Task: estimate the HSE06 hybrid DFT result for CaAgZnSi2 (I-4m2, no. 119).
Answer: energy of formation -0.30 eV/atom

Q: What does DFT (PBEsol) give for TaNi4 (R-3m, no. 166)?
A: The energy of formation is 0.16 eV/atom.

Task: estimate the DFT (PBEsol) result for Ta3VRh2 (Fmm2, no. 42).
Answer: energy of formation -0.21 eV/atom

Task: estimate the PET-OMat-S+D3(BJ) (machine-learned potential) result for Au3NbSe3Te (R3m, no. 160).
Answer: energy of formation -0.20 eV/atom

Task: estimate the SG4 result for PdAuCu3 (C2/c, no. 15) (remark: doubtful: it includes the strain energy of another functional's geometry).
Answer: energy of formation -0.10 eV/atom

Task: estimate the rev-vdW-DF2 result for Hf2ZrSe6 (R-3, no. 148).
Answer: energy of formation -1.35 eV/atom

Task: estimate the PET-OMat-S (machine-learned potential) result for Mn2Co3Si (P6_3/mmc, no. 194).
Answer: energy of formation -0.20 eV/atom

Q: What does r²SCAN+rVV10 give for NiHf (R-3m) (remark: doubtful: it includes the strain energy of another functional's geometry)?
A: The energy of formation is -0.13 eV/atom.
Experimentally, NiHf (Cmcm) has a formation enthalpy of -96.7 kJ/mol (by direct synthesis calorimetry).

Q: What does TM give for layered perovskite Sr2TiO4?
A: The energy of formation is -3.20 eV/atom.
When it is measured, the formation enthalpy is -2288 kJ/mol, or -3.387 eV/atom (298 K, Kubaschewski's thermochemical tables).

Q: What does MS0 give for NiCr2TiSe6 (R3, no. 146) (remark: doubtful: it includes the strain energy of another functional's geometry)?
A: The energy of formation is -0.76 eV/atom.

Task: estimate the r2SCAN meta-GGA result for Hf4CO (Imma).
Answer: energy of formation -1.24 eV/atom

Task: estimate the HSE06 hybrid DFT result for K3Nb2S11 (C2/c, no. 15) (remark: doubtful: it includes the strain energy of another functional's geometry).
Answer: energy of formation -0.94 eV/atom

Task: estimate the DFT (PBEsol) result for Ti2Nb2NiAl7 (Imm2).
Answer: energy of formation -0.40 eV/atom

Q: What does BEEF-vdW give for TlGaSSe (P63mc)?
A: The energy of formation is -0.33 eV/atom.

Task: estimate the PET-OMat-S (machine-learned potential) result for Nb2MoS2Se4 (P3m1, no. 156) (remark: doubtful: it includes the strain energy of another functional's geometry).
Answer: energy of formation -0.80 eV/atom

Task: estimate the HSE06 hybrid DFT result for Mn5B2 (C2/c, no. 15) (remark: doubtful).
Answer: energy of formation 0.10 eV/atom

Q: What does DFT-LDA give for TlCu3Se2 (C2/m, no. 12) (remark: doubtful: it includes the strain energy of another functional's geometry)?
A: The energy of formation is -0.14 eV/atom.

Q: What does DFT (PBEsol) give for La4SnTeSe2 (I4/mmm, no. 139)?
A: The energy of formation is -1.60 eV/atom.

Task: estimate the MACE-MPA-0 (machine-learned potential) result for MnNi2Al3 (P4/mmm, no. 123).
Answer: energy of formation -0.53 eV/atom

Q: What does RPA@r²SCAN give for CsLiOsO4 (I-4, no. 82) (remark: doubtful: it includes the strain energy of another functional's geometry)?
A: The energy of formation is -1.43 eV/atom.

Task: estimate the vdW-DF2 result for NiZnC6N6 (Fm-3m) (remark: doubtful: it includes the strain energy of another functional's geometry).
Answer: energy of formation 0.28 eV/atom

Task: estimate the DFT (PBEsol) result for In2NP (P3m1, no. 156).
Answer: energy of formation 0.04 eV/atom

Task: estimate the HSE06 hybrid DFT result for CrMo3C2N2 (P3m1, no. 156).
Answer: energy of formation -0.10 eV/atom

Task: estimate the LAK result for ordered Sn0.6Si0.4 (Imma, no. 74) (remark: doubtful: it includes the strain energy of another functional's geometry).
Answer: energy of formation 0.21 eV/atom